Simulation summary

We ran DFT-HSE06 on Li2MnTeO6 [P-31c, trigonal] and found that its computed smallest direct gap is 4.54 eV.

We ran DFT-PBE on CuAu [Imma] and found that its computed energy band gap is 0.00 eV.

We ran DFT-r2SCAN on KCuTiS3 [Cmcm] and found that its heat of formation is -1.29 eV atom⁻¹.

When Fe2CoOs [Fm-3m, cubic] is calculated with r2SCAN+rVV10, the theoretical density is 12.04 g cm⁻³, the E_compound − E_competing phases is 200 meV/atom, the energy of cohesion is 5.78 eV atom⁻¹ and the density of states at the Fermi level is 0.33 per eV per atom.

We ran HSE06 under pressure (with r2SCAN+rVV10's cells and pressures) on KNaTe [Pnma] and found that its dE_g/d(ln V) (HSE06) is -3.31 eV and its HSE06 volume deformation potential of the minimum direct band gap is -3.31 eV.

When Ag3F [R-3m, rhombohedral] (ISPIN = 1) is calculated with DFT-r2SCAN, the theoretical density is 9.25 g cm⁻³, the energy of cohesion is 3.00 eV atom⁻¹ and the density of states at the Fermi level is 0.154 per eV per atom.

When Ag3CrO4F [P-43m, cubic] is calculated with DFT-r2SCAN, the magnetization M is 0.00 μ_B/atom.

We ran r2SCAN+rVV10 on monoclinic ZrO2 [P21/c] and found that its mean atomic volume is 11.7 Å^3/atom. As measured, ZrO2 (P21/c) has a volume of 11.74 Å³/atom (diffraction).

When CsAuO [Cmcm] is calculated with r2SCAN+rVV10, the computed energy band gap is 1.60 eV.

When CaCo4O5 [C2/m] is calculated with r2SCAN+U, the mean atomic volume is 10.4 Å^3/atom.

We ran HSE06+D3 on BiCdO2Cl [P4mm, tetragonal] and found that its heat of formation is -1.23 eV atom⁻¹.

We ran DFT-r2SCAN on LuIrGe [Pnma] and found that its magnetization M is 0.00 μ_B/atom.

When AlTaO4 [Pnc2] is calculated with DFT-r2SCAN, the computed smallest direct gap is 4.37 eV.

When CaLu2HfO6 [Pc, monoclinic] is calculated with r2SCANh, the computed energy band gap is 6.42 eV.

When ZnCoSe2 [I-42d] is calculated with r2SCAN+rVV10, the mean atomic volume is 21.7 Å^3/atom.

We ran r2SCAN+rVV10 on Rb2AgCl4 [P4/mmm, tetragonal] and found that its magnetization M is 0.00 μ_B/atom.

When Th7Rh3 [P6_3mc, hexagonal] is calculated with DFT-r2SCAN, the mean atomic volume is 27.3 Å^3/atom. In the lab, Th7Rh3 (P63mc) shows a volume of 27.40 Å³/atom (diffraction).

We ran DFT-r2SCAN on Ta3GaC2 [P-3m1] and found that its magnetization M is 0.00 μ_B/atom.

When La2CuFeO6 [R-3] is calculated with r2SCAN+U, the theoretical density is 6.82 g cm⁻³.

When LuOF [R-3m, rhombohedral] is calculated with G0W0 with the Bethe-Salpeter equation (from r2SCAN), the energy of the lowest-lying direct excitonic state at the G₀W₀+BSE level is 6.42 eV.

When CuNiO2 [C2/m, monoclinic] is calculated with r2SCAN+U, the theoretical density is 6.65 g cm⁻³ and the E_compound − E_competing phases is 24 meV/atom.

We ran DFT-r2SCAN on ScHfN2 [R-3m, rhombohedral] and found that its magnetization M is 0.00 μ_B/atom.

When NbSn13 [P4/m] is calculated with DFT-r2SCAN, the bulk modulus (K) is 59 GPa, the G-modulus is 25 GPa and the Young's modulus is 65 GPa.

When TaTe4I [P-1, triclinic] is calculated with DFT-HSE06, the computed smallest direct gap is 0.70 eV.